Computed values

Within DFT-HSE06, Zn<sub>2</sub>Ta<sub>2</sub>NF<sub>11</sub> [Cmme] is found to have a formation energy per atom of -2.8 eV/atom.
Within r²SCAN+rVV10, the hexagonal YGaO<sub>3</sub> (10-10) surface [P6<sub>3</sub>cm] is found to have a surface formation energy of 1.3 J m-2.
SrTiO3 [C2/m] was studied in r²SCANh, where its computed VBM–CBM gap equals 3.0 eV. In the lab, SrTiO3 (Pm-3m) shows a band gap of 3.26 eV (an indirect gap, at a low temperature, by optical absorption, on a single crystal).
Within r²SCAN+U+rVV10, BiCuO<sub>2</sub> [C2/c] is found to have a computed direct band gap of 1.88 eV.